{"compound": "Zr4InN2", "space_group": "Cmcm", "system": "Zn substituting for In, 1 in 4", "method": "r²SCAN+D3(BJ)-ATM", "near-Fermi-level density of states (DOS, window half-width ≈ 0.4 eV) [states/eV per atom]": 0.362}
{"compound": "FeScGe", "space_group": "P4/nmm", "method": "DFT (PBEsol)", "near-Fermi-level density of states (DOS, window half-width ≈ 0.4 eV) [states/eV per atom]": 0.999, "spin polarization near EF [%]": -33.64, "largest on-site spin moment [μ_B]": 1.343, "expt.": "FeScGe (hexagonal Fe2P-type, P-62m): ordered moment = 0.53 μB (single crystal, for Fe, 4 K, single-crystal neutron diffraction)"}
{"compound": "TiBrClI", "space_group": "P21/m", "method": "DFT-LDA", "remark": "doubtful: the cell's symmetry or starting geometry may have kept it from a lower structure", "near-Fermi-level density of states (DOS, window half-width ≈ 0.4 eV) [states/eV per atom]": 1.188, "spin polarization near EF [%]": 11.24, "largest on-site spin moment [μ_B]": 0.116}
{"compound": "hP16-tungsten triboride", "space_group": "P63/mmc", "system": "neutral B vacancy, 48 atoms per supercell", "method": "DFT (PBEsol)", "near-Fermi-level density of states (DOS, window half-width ≈ 0.4 eV) [states/eV per atom]": 0.137}
{"compound": "Hf2Ge", "space_group": "I4/mcm", "system": "K dopant on a Hf site, substituted fraction x = 1/16", "method": "DFT (PBEsol)", "near-Fermi-level density of states (DOS, window half-width ≈ 0.4 eV) [states/eV per atom]": 0.658}
{"compound": "Ti5Ge", "space_group": "C2/m", "system": "Ta dopant on a Ti site (site 1 of 3), substituted fraction x = 1/30", "method": "r²SCAN-L", "near-Fermi-level density of states (DOS, window half-width ≈ 0.4 eV) [states/eV per atom]": 1.224}
{"compound": "PbPd2Sc", "space_group": "Fm-3m", "system": "Bi dopant on a Pb site, 25% Bi substitution", "method": "r²SCAN-L", "near-Fermi-level density of states (DOS, window half-width ≈ 0.4 eV) [states/eV per atom]": 0.483}
{"compound": "Sn3AuSb2", "space_group": "I4/mmm", "method": "rMS-RPBEl", "near-Fermi-level density of states (DOS, window half-width ≈ 0.4 eV) [states/eV per atom]": 0.458}